DFT results

Formula, Symmetry, System, Method, Remark, Result, measured
Sn3P4, P63/m, -, DFT (PBEsol), -, lowest zone-center optical phonon frequency (negative if imaginary) -150.2 cm⁻¹, -
hexagonal Li3P, P63/mmc, +2% equibiaxial strain in (0001), DFT (PBEsol), -, lowest zone-center optical phonon frequency (negative if imaginary) 122.1 cm⁻¹, -
BaPbF2Br2, R-3m, -, SevenNet-0 (machine-learned potential), -, lowest zone-center optical phonon frequency (negative if imaginary) -97.15 cm⁻¹, -
Rb2CaH4, I4/mmm, -3% equibiaxial strain in (110), r2SCAN meta-GGA, -, lowest zone-center optical phonon frequency (negative if imaginary) 56.58 cm⁻¹, -
MnNbO4, Cmmm, -, MACE-MPA-0 (machine-learned potential), not the ground state, lowest zone-center optical phonon frequency (negative if imaginary) -46.10 cm⁻¹, -
Sn2GeCdO4, -, free-standing 2D crystal, r2SCAN meta-GGA, -, lowest zone-center optical phonon frequency (negative if imaginary) -192.9 cm⁻¹, -
Li2Be2SiS, P4mm, -, DFT (PBE), doubtful, lowest zone-center optical phonon frequency (negative if imaginary) -42.83 cm⁻¹; average ε∞ 9.760, -
WNb2, P-3m1, +0.5% equibiaxial strain in (0001), PET-OMAD-S (machine-learned potential), -, lowest zone-center optical phonon frequency (negative if imaginary) 125.3 cm⁻¹, -
3R-WS2, R3m, -2.25% biaxial strain in the (0001) plane, r2SCAN+D3(BJ), -, lowest zone-center optical phonon frequency (negative if imaginary) 305.4 cm⁻¹; average ε∞ 10.51; orientationally averaged refractive index in the long-wavelength limit 3.242; optical birefringence (extraordinary minus ordinary) -1.199, "WS2 (P63/mmc): size of the birefringence 1.31 (roughly, optically negative, for light of 1,550 nm, by spectroscopic ellipsometry, on exfoliated multilayer flakes); unstrained WS2 (3R, R3m): electronic permittivity 19 (in the basal plane, 298 K, derived from reflectance at 0.83 um); unstrained WS2 (layered, uniaxial, P63/mmc): refractive index 2.44 (at 1550 nm, along c, spectroscopic ellipsometry)"
Zn2HfSnO6, R3, -, MACE-MPA-0 (machine-learned potential), -, lowest zone-center optical phonon frequency (negative if imaginary) 37.49 cm⁻¹, -
Al3NPAs, P3m1, -1% equibiaxial strain in (0001), DFT (PBEsol), -, lowest zone-center optical phonon frequency (negative if imaginary) 72.74 cm⁻¹, -
Rb2Mg2SbBi, P4mm, -1% strain applied along the [001] axis, PET-MAD-S 1.6 (machine-learned potential), -, lowest zone-center optical phonon frequency (negative if imaginary) 60.18 cm⁻¹, -